## Bi2Te3 (R-3m, rhombohedral)
r2SCAN+rVV10 results
lattice thermal conductivity κ_a at 300 K from r2SCAN BTE calculations: 2.20 W m-1 K-1
r2SCAN lattice thermal conductivity κ_L in the b direction at 300 K from the phonon Boltzmann equation: 2.20 W m-1 K-1
r2SCAN BTE lattice thermal conductivity along c at 300 K: 0.75 W m-1 K-1
mean free path above which phonons carry half of the heat at 300 K (Boltzmann transport, r²SCAN): 23.5 nm
average lattice thermal conductivity κ_L at 300 K without isotope scattering (Boltzmann transport equation, r2SCAN): 1.72 W m-1 K-1
four-phonon contribution to the total scattering rate of heat-carrying phonons at 300 K (BTE, r2SCAN): 9.0 %
measured: thermal conductivity = 0.015 W/(cm K) (in the basal plane, 298 K), thermal conductivity = 1.29 W/(m K) (single crystal, along c)

## hexagonal perovskite Ta4Ba5O15
r2SCAN results
lattice thermal conductivity κ_a at 300 K from r2SCAN BTE calculations: 3.80 W m-1 K-1
r2SCAN lattice thermal conductivity κ_L in the b direction at 300 K from the phonon Boltzmann equation: 3.80 W m-1 K-1
r2SCAN BTE lattice thermal conductivity along c at 300 K: 2.34 W m-1 K-1
mean free path above which phonons carry half of the heat at 300 K (Boltzmann transport, r²SCAN): 12.8 nm
average lattice thermal conductivity κ_L at 300 K without isotope scattering (Boltzmann transport equation, r2SCAN): 3.32 W m-1 K-1
four-phonon contribution to the total scattering rate of heat-carrying phonons at 300 K (BTE, r2SCAN): 9.5 %

## TiCa6O8 (Fm-3m, cubic)
r2SCAN results
lattice thermal conductivity κ_a at 300 K from r2SCAN BTE calculations: 7.97 W m-1 K-1
r2SCAN lattice thermal conductivity κ_L in the b direction at 300 K from the phonon Boltzmann equation: 7.97 W m-1 K-1
r2SCAN BTE lattice thermal conductivity along c at 300 K: 7.97 W m-1 K-1
mean free path above which phonons carry half of the heat at 300 K (Boltzmann transport, r²SCAN): 55.3 nm
average lattice thermal conductivity κ_L at 300 K without isotope scattering (Boltzmann transport equation, r2SCAN): 8.04 W m-1 K-1
four-phonon contribution to the total scattering rate of heat-carrying phonons at 300 K (BTE, r2SCAN): 4.2 %

## Zn3Cs2S4 (Ibam, orthorhombic)
r2SCAN results
lattice thermal conductivity κ_a at 300 K from r2SCAN BTE calculations: 1.92 W m-1 K-1
r2SCAN lattice thermal conductivity κ_L in the b direction at 300 K from the phonon Boltzmann equation: 1.70 W m-1 K-1
r2SCAN BTE lattice thermal conductivity along c at 300 K: 1.08 W m-1 K-1
mean free path above which phonons carry half of the heat at 300 K (Boltzmann transport, r²SCAN): 19.5 nm
average lattice thermal conductivity κ_L at 300 K without isotope scattering (Boltzmann transport equation, r2SCAN): 1.58 W m-1 K-1
four-phonon contribution to the total scattering rate of heat-carrying phonons at 300 K (BTE, r2SCAN): 11.4 %

## In2Te2S (Imm2)
r2SCAN+rVV10 results
lattice thermal conductivity κ_a at 300 K from r2SCAN BTE calculations: 4.41 W m-1 K-1
r2SCAN lattice thermal conductivity κ_L in the b direction at 300 K from the phonon Boltzmann equation: 2.65 W m-1 K-1
r2SCAN BTE lattice thermal conductivity along c at 300 K: 1.72 W m-1 K-1
mean free path above which phonons carry half of the heat at 300 K (Boltzmann transport, r²SCAN): 32.5 nm
average lattice thermal conductivity κ_L at 300 K without isotope scattering (Boltzmann transport equation, r2SCAN): 2.95 W m-1 K-1
four-phonon contribution to the total scattering rate of heat-carrying phonons at 300 K (BTE, r2SCAN): 21.6 %

## ZnCu2GeSeS3 (Cm, monoclinic)
r2SCAN results
lattice thermal conductivity κ_a at 300 K from r2SCAN BTE calculations: 8.32 W m-1 K-1
r2SCAN lattice thermal conductivity κ_L in the b direction at 300 K from the phonon Boltzmann equation: 6.93 W m-1 K-1
r2SCAN BTE lattice thermal conductivity along c at 300 K: 7.67 W m-1 K-1
mean free path above which phonons carry half of the heat at 300 K (Boltzmann transport, r²SCAN): 196.4 nm
average lattice thermal conductivity κ_L at 300 K without isotope scattering (Boltzmann transport equation, r2SCAN): 7.51 W m-1 K-1
four-phonon contribution to the total scattering rate of heat-carrying phonons at 300 K (BTE, r2SCAN): 12.8 %

## In2Ba4Te2Se5 (P4/mbm, tetragonal)
r2SCAN results
lattice thermal conductivity κ_a at 300 K from r2SCAN BTE calculations: 0.84 W m-1 K-1
r2SCAN lattice thermal conductivity κ_L in the b direction at 300 K from the phonon Boltzmann equation: 0.84 W m-1 K-1
r2SCAN BTE lattice thermal conductivity along c at 300 K: 0.83 W m-1 K-1
mean free path above which phonons carry half of the heat at 300 K (Boltzmann transport, r²SCAN): 16.9 nm
average lattice thermal conductivity κ_L at 300 K without isotope scattering (Boltzmann transport equation, r2SCAN): 0.85 W m-1 K-1
four-phonon contribution to the total scattering rate of heat-carrying phonons at 300 K (BTE, r2SCAN): 10.1 %

## SrO3 (Aea2)
r2SCAN results
lattice thermal conductivity κ_a at 300 K from r2SCAN BTE calculations: 2.50 W m-1 K-1
r2SCAN lattice thermal conductivity κ_L in the b direction at 300 K from the phonon Boltzmann equation: 2.64 W m-1 K-1
r2SCAN BTE lattice thermal conductivity along c at 300 K: 2.20 W m-1 K-1
mean free path above which phonons carry half of the heat at 300 K (Boltzmann transport, r²SCAN): 9.7 nm
average lattice thermal conductivity κ_L at 300 K without isotope scattering (Boltzmann transport equation, r2SCAN): 2.45 W m-1 K-1
four-phonon contribution to the total scattering rate of heat-carrying phonons at 300 K (BTE, r2SCAN): 32.9 %

## zinc-blende MgSe (F-43m)
r2SCAN+rVV10 results
lattice thermal conductivity κ_a at 300 K from r2SCAN BTE calculations: 25.40 W m-1 K-1
r2SCAN lattice thermal conductivity κ_L in the b direction at 300 K from the phonon Boltzmann equation: 25.40 W m-1 K-1
r2SCAN BTE lattice thermal conductivity along c at 300 K: 25.40 W m-1 K-1
mean free path above which phonons carry half of the heat at 300 K (Boltzmann transport, r²SCAN): 84.0 nm
average lattice thermal conductivity κ_L at 300 K without isotope scattering (Boltzmann transport equation, r2SCAN): 27.94 W m-1 K-1
four-phonon contribution to the total scattering rate of heat-carrying phonons at 300 K (BTE, r2SCAN): 16.0 %

## defect chalcopyrite CdAl2Se4 (I-4)
r2SCAN results
lattice thermal conductivity κ_a at 300 K from r2SCAN BTE calculations: 4.81 W m-1 K-1
r2SCAN lattice thermal conductivity κ_L in the b direction at 300 K from the phonon Boltzmann equation: 4.81 W m-1 K-1
r2SCAN BTE lattice thermal conductivity along c at 300 K: 5.03 W m-1 K-1
mean free path above which phonons carry half of the heat at 300 K (Boltzmann transport, r²SCAN): 104.4 nm
average lattice thermal conductivity κ_L at 300 K without isotope scattering (Boltzmann transport equation, r2SCAN): 4.98 W m-1 K-1
four-phonon contribution to the total scattering rate of heat-carrying phonons at 300 K (BTE, r2SCAN): 9.0 %

## orthorhombic AlGdO3
r2SCAN results
remark: without scattering by spins
lattice thermal conductivity κ_a at 300 K from r2SCAN BTE calculations: 8.68 W m-1 K-1
r2SCAN lattice thermal conductivity κ_L in the b direction at 300 K from the phonon Boltzmann equation: 10.01 W m-1 K-1
r2SCAN BTE lattice thermal conductivity along c at 300 K: 11.08 W m-1 K-1
average lattice thermal conductivity κ_L at 300 K without isotope scattering (Boltzmann transport equation, r2SCAN): 10.01 W m-1 K-1
largest principal value of the r2SCAN BTE lattice thermal conductivity tensor at 300 K: 11.08 W m-1 K-1

## MoTeSe (P-3m1, trigonal)
r2SCAN+rVV10 results
lattice thermal conductivity κ_a at 300 K from r2SCAN BTE calculations: 31.72 W m-1 K-1
r2SCAN lattice thermal conductivity κ_L in the b direction at 300 K from the phonon Boltzmann equation: 31.72 W m-1 K-1
r2SCAN BTE lattice thermal conductivity along c at 300 K: 1.99 W m-1 K-1
mean free path above which phonons carry half of the heat at 300 K (Boltzmann transport, r²SCAN): 109.5 nm
average lattice thermal conductivity κ_L at 300 K without isotope scattering (Boltzmann transport equation, r2SCAN): 23.46 W m-1 K-1
four-phonon contribution to the total scattering rate of heat-carrying phonons at 300 K (BTE, r2SCAN): 2.4 %

## Bi2CaTe4 (R-3m, rhombohedral)
r2SCAN+rVV10 results
lattice thermal conductivity κ_a at 300 K from r2SCAN BTE calculations: 2.76 W m-1 K-1
r2SCAN lattice thermal conductivity κ_L in the b direction at 300 K from the phonon Boltzmann equation: 2.76 W m-1 K-1
r2SCAN BTE lattice thermal conductivity along c at 300 K: 0.84 W m-1 K-1
mean free path above which phonons carry half of the heat at 300 K (Boltzmann transport, r²SCAN): 28.6 nm
average lattice thermal conductivity κ_L at 300 K without isotope scattering (Boltzmann transport equation, r2SCAN): 2.14 W m-1 K-1
four-phonon contribution to the total scattering rate of heat-carrying phonons at 300 K (BTE, r2SCAN): 9.0 %

## ZnMgTeS (P3m1, trigonal)
r2SCAN+rVV10 results
lattice thermal conductivity κ_a at 300 K from r2SCAN BTE calculations: 17.62 W m-1 K-1
r2SCAN lattice thermal conductivity κ_L in the b direction at 300 K from the phonon Boltzmann equation: 17.62 W m-1 K-1
r2SCAN BTE lattice thermal conductivity along c at 300 K: 10.01 W m-1 K-1
mean free path above which phonons carry half of the heat at 300 K (Boltzmann transport, r²SCAN): 99.2 nm
average lattice thermal conductivity κ_L at 300 K without isotope scattering (Boltzmann transport equation, r2SCAN): 15.85 W m-1 K-1
four-phonon contribution to the total scattering rate of heat-carrying phonons at 300 K (BTE, r2SCAN): 16.7 %

## Mg2SrN2 (P-3m1, trigonal)
r2SCAN results
lattice thermal conductivity κ_a at 300 K from r2SCAN BTE calculations: 12.08 W m-1 K-1
r2SCAN lattice thermal conductivity κ_L in the b direction at 300 K from the phonon Boltzmann equation: 12.08 W m-1 K-1
r2SCAN BTE lattice thermal conductivity along c at 300 K: 7.98 W m-1 K-1
mean free path above which phonons carry half of the heat at 300 K (Boltzmann transport, r²SCAN): 46.1 nm
average lattice thermal conductivity κ_L at 300 K without isotope scattering (Boltzmann transport equation, r2SCAN): 10.89 W m-1 K-1
four-phonon contribution to the total scattering rate of heat-carrying phonons at 300 K (BTE, r2SCAN): 6.4 %

## TiHfO4 (P2_12_12, orthorhombic)
r2SCAN results
lattice thermal conductivity κ_a at 300 K from r2SCAN BTE calculations: 5.02 W m-1 K-1
r2SCAN lattice thermal conductivity κ_L in the b direction at 300 K from the phonon Boltzmann equation: 6.32 W m-1 K-1
r2SCAN BTE lattice thermal conductivity along c at 300 K: 3.41 W m-1 K-1
mean free path above which phonons carry half of the heat at 300 K (Boltzmann transport, r²SCAN): 33.3 nm
average lattice thermal conductivity κ_L at 300 K without isotope scattering (Boltzmann transport equation, r2SCAN): 4.93 W m-1 K-1
four-phonon contribution to the total scattering rate of heat-carrying phonons at 300 K (BTE, r2SCAN): 7.5 %

## Cu2SiS3 (Cmc2_1, orthorhombic)
r2SCAN results
lattice thermal conductivity κ_a at 300 K from r2SCAN BTE calculations: 5.81 W m-1 K-1
r2SCAN lattice thermal conductivity κ_L in the b direction at 300 K from the phonon Boltzmann equation: 5.76 W m-1 K-1
r2SCAN BTE lattice thermal conductivity along c at 300 K: 6.46 W m-1 K-1
mean free path above which phonons carry half of the heat at 300 K (Boltzmann transport, r²SCAN): 213.8 nm
average lattice thermal conductivity κ_L at 300 K without isotope scattering (Boltzmann transport equation, r2SCAN): 6.04 W m-1 K-1
four-phonon contribution to the total scattering rate of heat-carrying phonons at 300 K (BTE, r2SCAN): 14.2 %
measured: thermal conductivity = 2.3 W/(m K) (high-temperature allotrope, polycrystal, 298 K)

## InDyO3 (P6_3cm, hexagonal)
r2SCAN results
lattice thermal conductivity κ_a at 300 K from r2SCAN BTE calculations: 11.62 W m-1 K-1
r2SCAN lattice thermal conductivity κ_L in the b direction at 300 K from the phonon Boltzmann equation: 11.62 W m-1 K-1
r2SCAN BTE lattice thermal conductivity along c at 300 K: 13.46 W m-1 K-1
mean free path above which phonons carry half of the heat at 300 K (Boltzmann transport, r²SCAN): 141.3 nm
average lattice thermal conductivity κ_L at 300 K without isotope scattering (Boltzmann transport equation, r2SCAN): 12.40 W m-1 K-1
four-phonon contribution to the total scattering rate of heat-carrying phonons at 300 K (BTE, r2SCAN): 3.6 %

## Pb4SnTe5 (R-3m)
r2SCAN+rVV10 results
lattice thermal conductivity κ_a at 300 K from r2SCAN BTE calculations: 1.14 W m-1 K-1
r2SCAN lattice thermal conductivity κ_L in the b direction at 300 K from the phonon Boltzmann equation: 1.14 W m-1 K-1
r2SCAN BTE lattice thermal conductivity along c at 300 K: 1.13 W m-1 K-1
mean free path above which phonons carry half of the heat at 300 K (Boltzmann transport, r²SCAN): 3.9 nm
average lattice thermal conductivity κ_L at 300 K without isotope scattering (Boltzmann transport equation, r2SCAN): 1.14 W m-1 K-1
four-phonon contribution to the total scattering rate of heat-carrying phonons at 300 K (BTE, r2SCAN): 17.0 %
measured: Pb0.8Sn0.2Te (alloy, Fm-3m): thermal conductivity = 0.92 W/(m K) (295 K, less the electrons' part)

## GeTeS (P21/c)
r2SCAN+D4 results
lattice thermal conductivity κ_a at 300 K from r2SCAN BTE calculations: 0.61 W m-1 K-1
r2SCAN lattice thermal conductivity κ_L in the b direction at 300 K from the phonon Boltzmann equation: 0.99 W m-1 K-1
r2SCAN BTE lattice thermal conductivity along c at 300 K: 1.60 W m-1 K-1
four-phonon contribution to the total scattering rate of heat-carrying phonons at 300 K (BTE, r2SCAN): 18.5 %
mean free path above which phonons carry half of the heat at 300 K (Boltzmann transport, r²SCAN): 14.6 nm
average lattice thermal conductivity κ_L at 300 K without isotope scattering (Boltzmann transport equation, r2SCAN): 1.07 W m-1 K-1

## InScTe3 (Cmc2_1, orthorhombic)
r2SCAN+rVV10 results
lattice thermal conductivity κ_a at 300 K from r2SCAN BTE calculations: 4.10 W m-1 K-1
r2SCAN lattice thermal conductivity κ_L in the b direction at 300 K from the phonon Boltzmann equation: 0.64 W m-1 K-1
mean free path above which phonons carry half of the heat at 300 K (Boltzmann transport, r²SCAN): 52.8 nm
four-phonon contribution to the total scattering rate of heat-carrying phonons at 300 K (BTE, r2SCAN): 11.0 %
largest principal value of the r2SCAN BTE lattice thermal conductivity tensor at 300 K: 4.10 W m-1 K-1

## AlGeO3 (P-31m)
r2SCAN results
lattice thermal conductivity κ_a at 300 K from r2SCAN BTE calculations: 50.64 W m-1 K-1
r2SCAN lattice thermal conductivity κ_L in the b direction at 300 K from the phonon Boltzmann equation: 50.64 W m-1 K-1
r2SCAN BTE lattice thermal conductivity along c at 300 K: 33.17 W m-1 K-1
mean free path above which phonons carry half of the heat at 300 K (Boltzmann transport, r²SCAN): 208.8 nm
average lattice thermal conductivity κ_L at 300 K without isotope scattering (Boltzmann transport equation, r2SCAN): 46.49 W m-1 K-1
four-phonon contribution to the total scattering rate of heat-carrying phonons at 300 K (BTE, r2SCAN): 1.6 %

## zincospiroffite (Zn2Te3O8)
r2SCAN results
lattice thermal conductivity κ_a at 300 K from r2SCAN BTE calculations: 1.93 W m-1 K-1
r2SCAN lattice thermal conductivity κ_L in the b direction at 300 K from the phonon Boltzmann equation: 1.65 W m-1 K-1
r2SCAN BTE lattice thermal conductivity along c at 300 K: 1.98 W m-1 K-1
mean free path above which phonons carry half of the heat at 300 K (Boltzmann transport, r²SCAN): 12.3 nm
average lattice thermal conductivity κ_L at 300 K without isotope scattering (Boltzmann transport equation, r2SCAN): 1.81 W m-1 K-1
four-phonon contribution to the total scattering rate of heat-carrying phonons at 300 K (BTE, r2SCAN): 16.4 %

## NaP (P212121)
r2SCAN results
lattice thermal conductivity κ_a at 300 K from r2SCAN BTE calculations: 1.35 W m-1 K-1
r2SCAN lattice thermal conductivity κ_L in the b direction at 300 K from the phonon Boltzmann equation: 0.87 W m-1 K-1
r2SCAN BTE lattice thermal conductivity along c at 300 K: 0.91 W m-1 K-1
mean free path above which phonons carry half of the heat at 300 K (Boltzmann transport, r²SCAN): 5.3 nm
average lattice thermal conductivity κ_L at 300 K without isotope scattering (Boltzmann transport equation, r2SCAN): 1.04 W m-1 K-1
four-phonon contribution to the total scattering rate of heat-carrying phonons at 300 K (BTE, r2SCAN): 15.9 %